DFT results

Compound; Space group; Case; experimental value; Method; Remark; Result
Co1 Ni1 Ru1 Si6; P3m1; -; -; SevenNet-0 (machine-learned potential); -; volume 14 Å³ per atom
C1 Cr2 O1; R-3m; same cell size and shape as V2CO; -; DFT (PBE); -; net magnetic moment 0.8 μB per atom
HfZr2WC4; Cm; -0.5% uniaxial strain along [001]; -; DFT (PBEsol); -; "density of states within about 0.2 eV of the Fermi level 0.295 states/eV per atom; energy relative to the unstrained cell 0.468 meV/atom; uniaxial stress, positive in tension -2.289 GPa"
rock-salt PbSe; -; under an applied pressure of 1 GPa; PbSe (Fm-3m) at ambient pressure: volume = 28.71 Å³/atom (diffraction); GFN1-xTB (tight binding); -; volume 26 Å³ per atom
Cu3 Sn1; P63/mmc; +3% [1-100] uniaxial strain; -; DFT (r2SCAN); -; "density of states within about 0.2 eV of the Fermi level 0.267 states/eV per atom; uniaxial stress, positive in tension 2.386 GPa"
Al1 Ga2 N4 Y1; R3m; -; -; PET-MAD-S 1.6 (machine-learned potential); -; "shear modulus (Hill average) 110.6 GPa; Young's modulus (Hill average) 284.8 GPa; elastic constant C11 413.4 GPa; elastic constant C12 165.3 GPa; elastic constant C13 91.99 GPa; elastic constant C33 485.1 GPa"
NiSn3O2F10; C2/m; -; -; PBE+U; -; largest spin moment on one atom 1.870 μB
Co2 Ni1 Pd1; P21/m; biaxial ε_∥ = +2%, (100) plane; -; DFT (PBEsol); -; volume 12 Å³ per atom
ScGa2AlN4; Pm; +2% uniaxial strain along [010], other dimensions held; -; DFT (PBE); doubtful; hole mass (harmonic mean over directions) 3.008 m_e
bcc Nb; -; -; bulk modulus = 170 GPa (polycrystal, 293 K); vdW-DF-cx; -; bulk modulus 186 GPa
BiTeI; -; sheet, +1% biaxial strain in its plane; -; DFT (PBEsol); -; lowest optical phonon at the zone centre (negative if imaginary) 65.96 cm⁻¹
hcp Ni; -; -; -; DFT (r2SCAN); without LO-TO splitting; highest zone-center phonon frequency 290 cm⁻¹
ordered Ba0.5Sr0.5HfO3; Cmmm; -1.5% [100] uniaxial strain; -; MACE-MPA-0 (machine-learned potential); -; volume 14 Å³ per atom
cubic perovskite PbSnO3; -; same cell size and shape as CaSnO3; unstrained PbSnO3 (Fd-3m): band gap = 2.8 eV (powder, UV-vis diffuse reflectance); GW (G₀W₀@PBE); -; calculated smallest direct gap 4.038 eV
B1 Ga1 N1 P1; P-6m2; biaxial ε_∥ = +0.5%, (0001) plane; -; PBE+D3(BJ); without LO-TO splitting; highest zone-center phonon frequency 947 cm⁻¹
O9 Pb3 Ti2 Zr1; Cmm2; -; -; DFT (PBE); -; formation energy -2.4 eV per atom
ordered Hg0.5Zn0.5S; R3m; biaxial ε_∥ = +1%, (0001) plane; -; DFT (PBE); -; "lattice constant a 4.069 Å; lattice constant c 19.85 Å; density 5.778 g/cm³; mean distance to the nearest neighbour 2.424 Å; shortest distance from Zn to its first shell of neighbours 2.343 Å; longest distance from Zn to its first shell of neighbours 2.446 Å"
Ge2 Ni5 Ru2 Si2; P3m1; -; -; DFT (PBEsol); -; density of states within about 0.4 eV of the Fermi level 0.620 states/eV per atom
Cr1 F7 Sn1 Tl1; Cmcm; -; -; PBE+U; -; net magnetic moment 0.0 μB per atom
ordered SnS1.5Se0.5; Imm2; +1.2% [100] uniaxial strain; -; GLLB-SC; doubtful; hole mass (harmonic mean over directions) 0.736 m_e
Nb2 O8 Ti1 V1; Cm; +0.75% [001] uniaxial strain; -; DFT (PBE); -; "density of states within about 0.4 eV of the Fermi level 0.397 states/eV per atom; spin polarisation near the Fermi level 52.73 %; largest spin moment on one atom 1.692 μB"
Co1 Cu1 Ti2; Pm; same cell size and shape as Zr2CoCu; -; DFT (PBE); -; "density of states within about 0.2 eV of the Fermi level 1.098 states/eV per atom; mean Fermi velocity 1.811 10⁵ m/s"
TeO3; R-3c; +3.38% shear strain between [0001] and [11-20]; unstrained TeO3 (R-3c): optical gap = 3.1 eV (at an unstated temperature, by diffuse reflectance); GW (G₀W₀@PBE); -; calculated band gap 2.7 eV
ordered Hf0.5Zr0.5Mo2N3; P3m1; biaxial ε_∥ = +1.6%, (0001) plane; -; DFT (PBEsol); -; density of states within about 0.4 eV of the Fermi level 0.411 states/eV per atom